Calculated properties

crystal & space group & case & functional & remark & result & measured \\
\hline
Sc2AlN3 & Immm & - & GGA-PBE & doubtful & lowest optical phonon at the zone centre (negative if imaginary) 42.16 cm⁻¹ & - \\
NaScBi$_2$Sb$_2$ & No. 38 & - & PET-MAD-S 1.6 (machine-learned potential) & - & bulk modulus 33 GPa & - \\
Nb$_6$CoCu & No. 200 & -1.6% uniaxial strain along [001] & SevenNet-l3i5 (machine-learned potential) & - & energy relative to the unstrained cell 2.381 meV/atom; uniaxial stress, positive in tension -2.907 GPa & - \\
KNa4CuSb2 & R-3m & - & HSE03 & - & calculated band gap 1.07 eV & - \\
Ti$_3$Co$_3$GeSi$_2$ & No. 174 & - & rVV10 & - & density of states within about 0.2 eV of the Fermi level 0.841 states/eV per atom & - \\
SnWO5 & I4mm & - & SCAN & doubtful & hole mass (harmonic mean over directions) 1.517 m_e & - \\
ScTaVCo & No. 99 & on the lattice of ScTaMnCo & GGA-PBEsol & - & density of states within about 0.2 eV of the Fermi level 1.251 states/eV per atom; mean Fermi velocity 2.295 10⁵ m/s; spin polarisation near the Fermi level -15.96 %; largest spin moment on one atom 0.749 μB & - \\
bismuth chromite (BiCrO$_3$) & No. 155 & - & GGA-PBEsol & - & bulk modulus 153 GPa & - \\
Ag$_2$CoSn & No. 6 & - & MACE-MPA-0 (machine-learned potential) & - & energy of formation 0.17 eV/atom & - \\
Sb & Pm-3m & started as R-3m & LDA & doubtful & density of states within about 0.4 eV of the Fermi level 0.483 states/eV per atom & - \\
TiNiAl2 & Pmn21 & - & PET-OMat-S (machine-learned potential) & - & lowest optical phonon at the zone centre (negative if imaginary) 99.20 cm⁻¹ & - \\
tin dioxide (SnO$_2$) & No. 180 & at 4 GPa & r²SCAN & - & volume 21.0 Å³/atom & SnO2 (P42/mnm) at ambient pressure: volume 11.91 Å³/atom (diffraction) \\
Y2O2Te & I4/mmm & - & SevenNet-l3i5+D3(BJ) (machine-learned potential) & without LO-TO splitting & top optical phonon 493 cm-1 & - \\
germanium selenide (GeSe) & - & nanosheet, +2% biaxial strain in its plane & GGA-PBE & - & lowest optical phonon at the zone centre (negative if imaginary) 73.63 cm⁻¹ & - \\
WReS3Se & P3m1 & - & PBE+D3(BJ) & - & energy of formation -0.61 eV/atom & - \\
Na$_3$V$_5$O$_{14}$ & No. 157 & - & PBE+U & - & lattice constant a 8.767 Å; lattice constant c 4.998 Å & - \\
CaMgCd2Cl8 & P2/m & +2.25% shear strain between [010] and [100] & HSE06@PBE & - & calculated band gap 5.13 eV & - \\
tetragonal lead titanate & - & -1.2% biaxial strain in the (001) plane & GGA-PBEsol & - & calculated smallest direct gap 2.575 eV & - \\
MgCd2Se3 & P21 & +1% uniaxial strain along [010], other dimensions held & PET-OMAD-S (machine-learned potential) & - & energy relative to the unstrained cell 0.559 meV/atom; uniaxial stress, positive in tension 0.657 GPa & - \\
SrBaZr2O6 & P4/mmm & - & MACE-MPA-0 (machine-learned potential) & - & volume 15.1 Å³/atom & - \\
MgZnO$_2$ & No. 156 & -1.5% biaxial strain in the (0001) plane & GGA-PBEsol & - & strain normal to the (0001) plane 1.124 % & - \\
Sc3Ga2Al3N8 & Cm & - & SCAN & - & hole mass (harmonic mean over directions) 0.480 m_e & - \\
WMo$_3$Te$_8$ & No. 44 & - & rev-vdW-DF2 & doubtful: the k-points may have missed a band edge, or a crossing of bands & mean electron mass 0.48 m_e & - \\
GeBiSb$_3$Te$_7$ & No. 156 & -1.6% uniaxial strain along [1-100] & rev-vdW-DF2 & - & lattice constant a 4.279 Å; lattice constant c 23.83 Å; density 6.701 g/cm³; mean distance to the nearest neighbour 3.029 Å; shortest distance from Sb to its first shell of neighbours 3.011 Å; longest distance from Sb to its first shell of neighbours 3.195 Å & - \\